DFT results

formula & symmetry & system & functional & result & observed \\
\hline
PtNiAl2 & I-4m2 & Zn substituting for Pt, 1 in 9 & r2SCAN & lattice constant a 3.632 Å; lattice constant c 8.008 Å; mean distance from the doped site to its 12 nearest neighbours 2.638 Å; change in volume per atom 0.002 % & - \\
tetragonal CuZrHf$_4$ & P4/mmm & - & r2SCAN & lattice constant a 3.146 Å; lattice constant c 12.46 Å; density 11.70 g/cm³; mean distance to the nearest neighbour 2.963 Å; shortest distance between two atoms 2.821 Å & - \\
hexagonal Ni$_2$La$_2$SbP & P-6m2 & substitutional Pt impurity at the Ni site (Pt$_\text{Ni}$) (next to 3 Sb), 1 in 8 & r2SCAN & lattice constant a 4.246 Å; lattice constant c 8.399 Å; mean distance from the doped site to its 3 nearest neighbours 2.574 Å; change in volume per atom 1.344 % & - \\
ε-Ti2N & P42/mnm & - & r2SCAN & lattice constant a 4.935 Å; lattice constant c 3.023 Å & a = 4.94, c = 3.03 Å (ε, tetragonal) \\
RhIn2S4 & Imma & N substituting for S (next to 3 In and 1 Rh), 1 in 16 & r2SCAN & lattice constant a 7.385 Å; lattice constant b 7.568 Å; lattice constant c 10.32 Å; mean distance from the doped site to its 4 nearest neighbours 2.185 Å; change in volume per atom -3.244 % & - \\
antifluorite Mg$_2$Ge & Fm-3m & - & r2SCAN & lattice constant a 6.367 Å & a = 6.38 Å (antifluorite, 298 K) \\
HP2-SiS$_2$ & - & substitutional Ir impurity at the Si site (Ir$_\text{Si}$) (site 1 of 3), 1 in 12 & HSE06 & lattice constant a 7.490 Å; lattice constant b 7.676 Å; lattice constant c 15.17 Å; mean distance from the doped site to its 4 nearest neighbours 2.235 Å; change in volume per atom 1.983 % & - \\
α-IrV & - & - & r2SCAN & lattice constant a 5.744 Å; lattice constant b 6.726 Å; lattice constant c 2.810 Å; density 14.88 g/cm³; mean distance to the nearest neighbour 2.485 Å; mean distance from V to its 11 nearest neighbours 2.645 Å & a = 5.791, b = 6.756, c = 2.796 Å (diffraction, on the paper's own axes) \\
tetragonal V$_7$Si & I4/mmm & - & r2SCAN & lattice constant a 4.214 Å; lattice constant c 11.82 Å; density 6.089 g/cm³; mean distance to the nearest neighbour 2.555 Å; shortest distance between two atoms 2.542 Å & - \\
cubic Mn$_4$CrW & F-43m & substitutional Re impurity at the W site (Re$_\text{W}$), 1 in 4 & PBEsol & lattice constant a 6.494 Å; mean distance from the doped site to its 16 nearest neighbours 2.708 Å; change in volume per atom -0.512 % & - \\
tetragonal Bi$_2$Sr$_5$O$_2$ & P4/mmm & - & r2SCAN & lattice constant a 5.094 Å; lattice constant c 10.08 Å; density 5.640 g/cm³; mean distance to the nearest neighbour 2.729 Å; mean distance from Sr to its 2 nearest neighbours 2.546 Å & - \\
Föppl-structure LiO & - & - & r2SCAN & lattice constant a 3.105 Å; lattice constant c 7.580 Å & a = 3.183, c = 7.726 Å (diffraction) \\
monoclinic Au$_2$MgSrGe$_2$ & C2/m & substitutional Li impurity at the Au site (Li$_\text{Au}$), 1 in 8 & r2SCAN & lattice constant a 7.619 Å; lattice constant b 4.398 Å; lattice constant c 7.647 Å; mean distance from the doped site to its 7 nearest neighbours 2.774 Å; change in volume per atom 0.816 % & - \\
orthorhombic TiHfO$_4$ & Pnc2 & - & HSE06 & lattice constant a 5.018 Å; lattice constant b 4.759 Å; lattice constant c 5.646 Å & - \\
rhombohedral IrSr$_6$Ba$_8$ & R-3 & - & r2SCAN & lattice constant a 11.80 Å; lattice constant c 21.84 Å & - \\
monoclinic GaAg$_2$Y$_3$ & C2/m & - & r2SCAN & lattice constant a 8.838 Å; lattice constant b 5.111 Å; lattice constant c 6.257 Å; density 6.488 g/cm³; mean distance to the nearest neighbour 3.118 Å; mean distance from Ga to its 14 nearest neighbours 3.336 Å & - \\
tetragonal Al$_4$GaPt & I4$_1$/amd & - & r2SCAN & lattice constant a 5.950 Å; lattice constant c 11.92 Å; density 5.869 g/cm³; mean distance to the nearest neighbour 2.551 Å; shortest distance between two atoms 2.537 Å & - \\
cubic ZnAu$_2$Sc & Fm-3m & substitutional Nb impurity at the Sc site (Nb$_\text{Sc}$), 12.5% Nb & r2SCAN & lattice constant a 6.517 Å; mean distance from the doped site to its 8 nearest neighbours 2.789 Å; change in volume per atom -0.436 % & - \\
V6MoFe & Pm-3 & - & r2SCAN & lattice constant a 4.726 Å & - \\
In3GaBi4 & P-43m & Al substituting for Ga, 1 in 4 & r2SCAN & lattice constant a 6.471 Å; mean distance from the doped site to its 10 nearest neighbours 3.198 Å; change in volume per atom 0.629 % & - \\
tetragonal Pt$_{14}$RhW & P4/mmm & - & r2SCAN & lattice constant a 5.578 Å; lattice constant c 7.810 Å & - \\
rock-salt TiC & - & substitutional Re impurity at the Ti site (Re$_\text{Ti}$), 12.5% Re & r2SCAN & lattice constant a 4.315 Å; mean distance from the doped site to its 6 nearest neighbours 2.143 Å; change in volume per atom -0.903 % & - \\
hexagonal SnHf$_4$C$_2$As & P-6m2 & - & r2SCAN & lattice constant a 3.381 Å; lattice constant c 13.36 Å & - \\
tetragonal W$_3$VTa$_2$ & P4/mmm & - & r2SCAN & lattice constant a 3.180 Å; lattice constant c 9.521 Å & - \\
tetragonal Zn$_2$CdO$_3$ & I-4m2 & substitutional Fe impurity at the Zn site (Fe$_\text{Zn}$), 1 in 10 & r2SCAN & lattice constant a 3.313 Å; lattice constant c 14.44 Å; mean distance from the doped site to its 4 nearest neighbours 1.904 Å; change in volume per atom 0.549 % & - \\
hexagonal AlZn$_3$Ca$_2$ & P6$_3$/mmc & - & r2SCAN & lattice constant a 5.616 Å; lattice constant c 8.727 Å; density 4.225 g/cm³; mean distance to the nearest neighbour 2.860 Å; mean distance from Zn to its 12 nearest neighbours 3.003 Å & - \\
K2NaInBr4 & P2/m & - & r2SCAN & lattice constant a 7.867 Å; lattice constant b 4.569 Å; lattice constant c 8.024 Å & - \\
Pt8Sn & I4/mmm & - & r2SCAN & lattice constant a 8.410 Å; lattice constant c 3.994 Å; density 19.74 g/cm³; mean distance to the nearest neighbour 2.803 Å; shortest distance between two atoms 2.803 Å & - \\
orthorhombic TlF & Pmmn & - & HSE06 & lattice constant a 4.281 Å; lattice constant b 4.302 Å; lattice constant c 5.711 Å; density 7.052 g/cm³; mean distance to the nearest neighbour 2.550 Å; shortest distance between two atoms 2.550 Å & TlF (α): density = 8.36 g/cm³ \\
cubic Co$_2$ZrSc & Fm-3m & - & PBEsol & lattice constant a 6.230 Å; density 6.979 g/cm³; mean distance to the nearest neighbour 2.698 Å; mean distance from Zr to its 8 nearest neighbours 2.698 Å & - \\
Cu3Au-type Ni$_3$Pt & - & substitutional Li impurity at the Pt site (Li$_\text{Pt}$), 1 in 8 & PBEsol & lattice constant a 3.586 Å; mean distance from the doped site to its 12 nearest neighbours 2.511 Å; change in volume per atom -1.070 % & - \\
Ba2Ru7O18 & P-1 & Ge substituting for O (site 3 of 9), 1 in 18 & r2SCAN & lattice constant a 6.906 Å; lattice constant b 7.119 Å; lattice constant c 7.452 Å; mean distance from the doped site to its 3 nearest neighbours 2.177 Å; change in volume per atom 2.711 % & - \\